PBEsol run on defect chalcopyrite CdGa2Se4, on the lattice of CdAl2Se4 finished: electron effective mass m* = 0.13 m₀; vs experiment: unstrained CdGa2Se4 (I-4): electron mass 0.14 m_e (single crystal, 13 K, analysis of measured exciton spectra)
PBE+D3(BJ) run on hexagonal La2O2S (remark: doubtful) finished: electron effective mass m* = 1.01 m₀
PBE+D3(BJ) run on zinc-blende GaP (F-43m), +2.4% biaxial strain in the (001) plane finished: electron effective mass m* = 0.32 m₀; vs experiment: unstrained GaP (zincblende, F-43m): electron mass 0.34 m_e
WC run on hexagonal diamond Si (P63/mmc), at 4 GPa (remark: doubtful: the gap is so narrow that the bands may be inverted) finished: electron effective mass m* = 0.26 m₀; vs experiment: Si (phase not stated) at ambient pressure: electron mass 0.19 m_e (smallest effective mass)
PBE run on cubic Rb2SiF6 (Fm-3m) finished: electron effective mass m* = 0.54 m₀
PBEsol run on 3C-SiC (F-43m), +1.2% uniaxial strain along [110] (remark: doubtful: the result may have an error that comes from the set-up or the analysis) finished: electron effective mass m* = 0.29 m₀; vs experiment: unstrained SiC (3C, F-43m): electron mass 0.32 m_e (conductivity)
PBEsol run on zinc blende CdTe (F-43m), at 2 GPa finished: electron effective mass m* = 0.06 m₀; vs experiment: CdTe (F-43m) at ambient pressure: electron mass 0.11 m_e (298 K)
r²SCAN run on AlB3N4 (P-43m) finished: electron effective mass m* = 0.40 m₀